formula, space group, case, functional, remark, result, lab value
hexagonal TaC, #186, "neutral carbon self-interstitial (C_i), supercell of 32 atoms", PW91, -, DOS within ~0.4 eV of EF 0.342 states/eV per atom, -
KYS2, R-3m, "(11-20) surface, 8.1 Å film", DFT (r2SCAN), -, conduction band minimum below the vacuum level 1.99 eV, -
monoclinic WSeTe, #6, "2D slab, 2 layers thick", HSE06@PBE, -, calculated minimum direct energy gap 1.633 eV, -
trigonal MoNbS3Se, #156, "bromine dopant on a selenium site (Br_Se), on 1 of 4 sublattice sites", PBE+D3(BJ), -, ΔE_sub -0.77 eV, -
tetragonal Co2YGe2, #139, "(100) surface, 3.9-Å-thick slab", r2SCAN+rVV10, -, E_vac − EF 4.36 eV, -
monoclinic TiGeSi, #15, -, DFT-PBEsol, doubtful: it includes the strain energy of another functional's geometry, E_form -0.57 eV/atom, -
orthorhombic ordered In0.2Ga0.8As, #44, "(100) surface, 8.3-Å-thick slab", SevenNet-l3i5 (machine-learned potential), -, specific surface energy 0.50 J/m², -
rhodochrosite (MnCO3), R-3c, "neutral Mn vacancy, 40-atom cell", B3LYP, -, calculated largest spacing between adjacent energy levels near the Fermi level 2.507 eV; calculated ε(lowest unoccupied) − ε(highest occupied) 0.584 eV; total magnetic moment per cell 3 μB; maximum atom-resolved spin moment 4.578 μB, -
orthorhombic Ba2OI2, #72, "chlorine dopant on an oxygen site (Cl_O), on 1 of 10 sublattice sites", SevenNet-0 (machine-learned potential), -, ΔE_sub 0.38 eV, -
β-GaN, -, "(110) surface, 15.9-Å-thick slab", optB86b-vdW, doubtful: it includes the strain energy of another functional's geometry, specific surface energy 2.10 J/m², -
pyrite-type NiS2, Pa-3, -, DFT (r2SCAN), doubtful: it includes the strain energy of another functional's geometry, E_form -0.33 eV/atom, "formation enthalpy -131.4 kJ/mol, or -0.454 eV/atom (298 K)"
monoclinic Zn2CdSSe2, #8, "(010) surface, 4.1-Å-thick slab", DFT (LDA), -, ionization potential 6.13 eV, -
2H-CuScO2, P63/mmc, "(11-20) surface, 6.4 Å film", CHGNet 0.3.0 (machine-learned potential), -, specific surface energy 0.71 J/m², -
ZrHf2Se3S3, -, 2D slab, DFT (r2SCAN), doubtful: the cell and its end members may not have kept one structure, enthalpy of mixing from the two-dimensional end members Hf2ZrSe6 and Hf2ZrS6 of the same structure type -0.235 meV atom⁻¹, -
trigonal RhAsI, #156, -, DFT-PBE, -, DOS within ~0.2 eV of EF 0.470 states/eV per atom; average vF 5.256 10⁵ m/s, -
triclinic Si5C3, #1, "neutral carbon on the silicon site (C_Si) (next to 3 C), supercell of 32 atoms", DFT-PBEsol, doubtful: it relaxed to a cell whose proportions differ from the given one's by over 8%, DOS within ~0.4 eV of EF 0.125 states/eV per atom, -
Ti3MoN2, Imm2, "(100) surface, 4.2 Å film", DFT-PBE, -, calculated bandgap energy 0.00 eV, -
orthorhombic In2Ir, #70, "(010) surface, 7.5-Å-thick slab", DFT-PBEsol, -, DOS within ~0.2 eV of EF 0.655 states/eV per atom, -
rhombohedral ordered SnSe1.75S0.25, #160, -, PET-MAD-S 1.6 (machine-learned potential), -, B0 40 GPa, -
ordered HfTe1.5S1.5, -, "zirconium dopant on a hafnium site (Zr_Hf) (10-fold site) in a sheet, 25% Zr-doped, at an in-plane biaxial strain of +1%", DFT-PBEsol, -, thickness between the outermost atoms 6.429 angstrom; average of the 2 shortest interatomic distances from the doping site 2.592 angstrom; areal strain based on area per atom 0.000 %, -
BN, F-43m, "(110) surface, 7.7 Å film", DFT-PBE, -, specific surface energy 2.77 J/m², -
211 MAX phase AlV2C, -, -, DFT-PBEsol, -, V/N 11.7 Å^3/atom, -
monoclinic SnNbSe2S2, #10, -, DFT-PBE, -, DOS within ~0.4 eV of EF 0.394 states/eV per atom, -
orthorhombic ordered PtGe0.5Si0.5, #26, -, DFT-PBEsol, -, unit cell dimension a 3.652 angstrom; lattice parameter b 6.030 angstrom; c 5.662 angstrom; density ρ 13.07 g/cc; mean nearest-neighbour (NN) spacing 2.441 angstrom; shortest nearest-neighbor distance 2.404 angstrom, -
Ga5AsSb4, R3m, "Te substituting for Sb (site 1 of 4), 25% Te", DFT-PBEsol, -, DOS within ~0.4 eV of EF 0.269 states/eV per atom, -
Zn3Ta2O8, C2/c, -, DFT-PBEsol, -, unit cell dimension a 8.865 angstrom; lattice parameter b 8.425 angstrom; c 9.510 angstrom, "a = 9.499, b = 8.411, c = 8.881 Å (single crystal, single-crystal X-ray diffraction, on the paper's own axes)"
tetragonal FeMnCaP2, #119, "(100) surface, 5.7-Å-thick slab", DFT-PBEsol, doubtful, mean nearest-neighbour (NN) spacing 2.334 angstrom; slab thickness d between the centres of the outermost atoms 4.189 angstrom; shortest nearest-neighbor distance 2.143 angstrom, -
D019 AlMg3, -, -, DFT-PBE, -, DOS within ~0.4 eV of EF 0.430 states/eV per atom; highest phonon frequency at q = 0 for the cell used in the calculation 277.7 1/cm, -
L10 MnNi, -, -, WC, -, magnetization M 2.19 Bohr magnetons per atom, -
B2 CuY, -, "(110) surface, 12.1-Å-thick slab", DFT-PBE, -, DOS within ~0.2 eV of EF 0.735 states/eV per atom, -
orthorhombic Ni3Pd2Co, #38, -, MACE-MPA-0 (machine-learned potential), -, lowest zone-center optical phonon frequency (negative if imaginary) 120.8 1/cm, -
zinc-blende AlAs, F-43m, -, LAK, -, V/N 23.5 Å^3/atom, volume 22.67 Å³/atom (diffraction)